Simulation summary

Compound & Symmetry & System & Theory & Remark & Result & experiment \\
\hline
NbTe$_3$ & Cmcm, No. 63 & - & HISS+SOC & - & electronic DOS in a window of about ±0.2 eV centered on the Fermi energy 0.333 states/eV per atom & - \\
TiIrCoCu & F$\bar{4}$3m, No. 216 & on the lattice of TiIrCoAl & DFT (PBEsol) & - & magnetization M 0.14 Bohr magnetons per atom & - \\
Ga4AlN2As3 & R3m & - & r2SCAN+rVV10 & - & electronic DOS in a window of about ±0.2 eV centered on the Fermi energy 0.059 states/eV per atom & - \\
Sr$_2$Bi$_2$O$_2$Se$_3$ & C2/m, No. 12 & -1.5% biaxial strain in the (001) plane & r2SCAN meta-GGA & - & hole conductivity effective mass (directional harmonic mean) 0.422 m_e; E$_{strain}$ 3.713 meV per atom; average in-plane stress (tensile positive) -1.540 GPa & - \\
VMnIrNi & Pmmm, No. 47 & - & r2SCAN+rVV10 & doubtful & calculated band gap 0.00 eV & - \\
RhSn$_2$ & I4/mcm, No. 140 & +2% biaxial strain in the (001) plane & MGGAC & - & electronic DOS in a window of about ±0.2 eV centered on the Fermi energy 0.346 states/eV per atom & - \\
Ti$_3$Nb$_2$C$_4$ & C2/m, No. 12 & -1.2% biaxial strain in the (010) plane & WC & - & calculated band gap 0.00 eV & - \\
Ca$_2$Ti$_2$SnO$_8$ & C2/m, No. 12 & -3% uniaxial strain along [001] & mBEEF & - & calculated band gap 3.59 eV & - \\
ZnAl4Sb4S & R3m & - & DFT-LDA & - & hole conductivity effective mass (directional harmonic mean) 0.188 m_e & - \\
CsCl-type FeAl & - & -2% uniaxial strain along [110] & DFT-LDA & - & magnetization M 0.32 Bohr magnetons per atom & - \\
Nb2Sn3Se10 & C2/m & - & optB88-vdW & - & electronic DOS in a window of about ±0.4 eV centered on the Fermi energy 0.251 states/eV per atom & - \\
Ni$_3$Cu$_7$ & C2/m, No. 12 & +1% biaxial strain in the (010) plane & r2SCAN meta-GGA & - & mean atomic volume 11.2 Å3/atom & - \\
Fe$_7$Ni & Pmmm, No. 47 & - & DFT (PBEsol) & - & magnetization M 2.13 Bohr magnetons per atom & - \\
Ru2IrO6 & P-3m1 & - & HSEsol+SOC & - & electronic DOS in a window of about ±0.2 eV centered on the Fermi energy 0.243 states/eV per atom & - \\
Mn4WIn3 & P4/mmm & on the lattice of Ti4WIn3 & DFT (PBEsol) & - & average nearest-neighbor distance 2.815 Å; average distance from the Mn site to its first coordination shell 2.957 Å & - \\
HfCrRuAl & F$\bar{4}$3m, No. 216 & - & r2SCANh & - & magnetization M 0.75 Bohr magnetons per atom & - \\
Cu$_4$Ag$_2$Al$_9$ & C2/m, No. 12 & - & r2SCAN meta-GGA & - & electronic DOS in a window of about ±0.4 eV centered on the Fermi energy 0.302 states/eV per atom & - \\
Co$_2$PdGeSi$_2$ & P4/mmm, No. 123 & at 3 GPa & PBEsol+SOC & - & maximum spin magnetic moment on a single atom 0.493 μ_B; maximum absolute local orbital moment 0.021 μ_B & - \\
Sb$_2$O$_3$ & P2$_1$/m, No. 11 & at 8 GPa & r2SCANh & - & calculated smallest valence-to-conduction band gap at the same k-point 3.089 eV & Sb2O3 (Pccn): optical gap = 3.32 eV (taking the transition as direct, at an unstated temperature, by diffuse reflectance, on a powder) \\
HfTa$_2$WO$_{10}$ & P4, No. 75 & at 10 GPa & SCAN & doubtful & hole conductivity effective mass (directional harmonic mean) 0.558 m_e & - \\
Li$_2$AlH$_5$ & P4/mmm, No. 123 & - & DFT (PBEsol) & - & calculated smallest valence-to-conduction band gap at the same k-point 1.772 eV & - \\
In$_2$Al$_2$Ga$_2$Te$_5$Se & Cm, No. 8 & +4.5% uniaxial strain along [010] & rev-vdW-DF2 & - & E$_{strain}$ 9.396 meV per atom; tension-positive uniaxial stress 2.078 GPa & - \\
PdPtNiGa & P4/nmm, No. 129 & - & MACE-MPA-0 (machine-learned potential) & - & mean atomic volume 13.9 Å3/atom & - \\
LiLuF$_4$ & P2/c, No. 13 & - & r2SCAN meta-GGA & doubtful: it includes the strain energy of another functional's geometry & energy relative to the I41/a phase 18.82 meV per atom & - \\
hcp Lu & - & -0.75% uniaxial strain along [11-20] & DFT (PBEsol) & - & electronic DOS in a window of about ±0.2 eV centered on the Fermi energy 1.646 states/eV per atom; average v$_F$ 3.017 10⁵ m/s; E$_{strain}$ 0.454 meV per atom; tension-positive uniaxial stress -0.670 GPa & - \\
FeCo$_3$Pt & P2$_1$/m, No. 11 & -0.75% biaxial strain in the (001) plane & EAM (force field) & - & E$_{strain}$ 0.560 meV per atom; average in-plane stress (tensile positive) -1.081 GPa & - \\
YSeCl & Pmmn, No. 59 & - & rev-vdW-DF2 & - & bulk modulus K 28 GPa & - \\
ordered Zn$_{0.6}$Mg$_{0.4}$S$_{0.8}$Se$_{0.2}$ & I$\bar{4}$m2, No. 119 & - & DFT (PBEsol) & - & mean atomic volume 21.1 Å3/atom & - \\
NiSnBi & R-3m & - & rVV10 & - & bulk modulus K 54 GPa & - \\
C$_4$H$_4$Cl$_2$HgN$_2$O & P2$_1$/c, No. 14 & at 6 GPa & rVV10 & - & calculated band gap 2.34 eV & - \\
HfRh$_5$ & Cmmm, No. 65 & at 8 GPa & DFT-LDA & - & calculated band gap 0.00 eV & - \\
ordered Zr$_{0.5}$Ti$_{0.5}$Se$_{1.5}$Te$_{0.5}$ & Cm, No. 8 & - & r2SCAN+rVV10 & - & lattice constant a 14.13 Å; cell length b 3.729 Å; c-axis lattice parameter 6.469 Å; mass per unit volume 5.490 g/cm3; average nearest-neighbor distance 2.625 Å; interaxial angle β in the conventional cell 116.7 ° & - \\